DFT results

orthorhombic CrO<sub>3</sub>Y, under biaxial strain of -1.5% in the (001) plane, other dimensions fixed
functional: WC
remark: not the ground state
largest spin moment on one atom: 2.649 μB
expt.: CrO3Y (Pnma): ordered moment 2.45 μB (for Cr, at 12 K, by neutron diffraction, on a powder)

monoclinic Cr<sub>3</sub>N<sub>8</sub>Nb<sub>2</sub>Zr<sub>3</sub> (space group Pm)
functional: HSE
largest spin moment on one atom: 2.358 μB

BaV4Ag3O12 (space group Im-3)
functional: PBE+U
largest spin moment on one atom: 0.750 μB

HfMn2BaO6 (space group R3)
functional: GGA-PBEsol
largest spin moment on one atom: 3.861 μB
hole mass (harmonic mean over directions): 2.252 m_e

MnO<sub>3</sub>Ti-I
functional: r²SCAN
remark: not the ground state
largest spin moment on one atom: 4.456 μB
expt.: ordered moment 4.55 μB (I, for Mn, neutron diffraction)

cubic Be<sub>3</sub>O<sub>4</sub>V (space group Pm-3m)
functional: HSE
largest spin moment on one atom: 1.987 μB

rhombohedral FeO<sub>3</sub>Sb (space group R3m), [1-100] axis strained by +4.5%, remaining dimensions unchanged
functional: LAK
largest spin moment on one atom: 4.220 μB

trigonal As<sub>2</sub>NiO<sub>6</sub> (space group P-31m)
functional: GGA-PBE
largest spin moment on one atom: 1.649 μB
expt.: ordered moment 2.11 μB (for Ni)

LaCrTeO6 (space group P-31c, no. 163), +0.75% uniaxial deformation along [11-20]
functional: r²SCAN
largest spin moment on one atom: 2.829 μB
energy relative to the unstrained cell: 0.356 meV/atom
uniaxial stress, positive in tension: 1.251 GPa

Bi<sub>2</sub>MnTe<sub>4</sub>, 2D form, -0.8% in-plane biaxial strain
functional: GGA-PBEsol
largest spin moment on one atom: 4.038 μB
energy relative to the unstrained cell: 1.086 meV/atom
mean in-plane stress, positive in tension: -0.802 N/m

cubic CaMn<sub>3</sub>O<sub>12</sub>Sn<sub>4</sub> (space group Im-3)
functional: r²SCAN
largest spin moment on one atom: 4.540 μB

orthorhombic Co<sub>3</sub>MgO<sub>4</sub> (space group Amm2)
functional: GGA-PBEsol
remark: not the ground state
largest spin moment on one atom: 2.496 μB

TiTaNbCo9 (space group Amm2)
functional: GGA-PBE
largest spin moment on one atom: 0.867 μB

Na5MnO5 (space group C2/c), spins ferromagnetic
functional: HSE
largest spin moment on one atom: 2.160 μB

VSn2PtS8, sheet, +1.6% biaxial strain in its plane
functional: r²SCAN
largest spin moment on one atom: 1.036 μB

orthorhombic Co<sub>2</sub>O<sub>4</sub>Tc (space group Imma)
functional: PBE+U
largest spin moment on one atom: 2.720 μB